DFT results

formula; symmetry; case; theory; remark; result; lab value
SnZnS2; R-3m; -; HSE06; without LO-TO splitting; highest phonon wavenumber at q = 0 (without LO–TO splitting) 263 cm-1; -
LaCuO3; R-3c; -2.4% uniaxial strain along [0001]; PBEsol+DMFT; -; "long-time d-shell moment in the paramagnet (maximum over sites) 0.110 Bohr magnetons; largest instantaneous d-electron local moment 0.940 Bohr magnetons; quasiparticle mass renormalization 1.318"; -
Co2Si; Fm-3m; +2% biaxial strain in the (001) plane, other dimensions held; HSE06; -; lowest optical-branch frequency at the BZ center (negative for an imaginary mode) 260.8 cm-1; -
BaMg3Se4; P63/mmc; -; GGA-PBEsol; -; "elastic tensor component C13 33.98 GPa; elastic tensor component C33 110.8 GPa; elastic tensor component C44 35.46 GPa; polycrystalline Poisson's ratio ν (Hill average) 0.257; polycrystalline longitudinal sound velocity 4.594 km s⁻¹; transverse elastic wave velocity in the polycrystal 2.627 km s⁻¹"; -
Ag2CoSiO4; I-42m; -; r2SCAN+rVV10; -; "density of states within about 0.2 eV of the Fermi energy 0.095 states/eV per atom; spin polarization ratio near the Fermi energy -87.36 %; largest local spin magnetic moment μ_spin 2.544 Bohr magnetons"; -
ordered CdS0.25Se0.75; R3m; +1% biaxial strain in the (0001) plane; HISS; -; calculated band gap 1.96 eV; -
TeO2; C2; -; optB88-vdW; -; calculated direct band gap 2.832 eV; TeO2 (alpha-TeO2 (paratellurite), P41212): smallest direct gap = 3.79 eV (powder, diffuse reflectance spectroscopy)
Au2ZrCl6; P-3m1; -; GGA-PBEsol; -; cell volume per atom 36.0 Å³/atom; -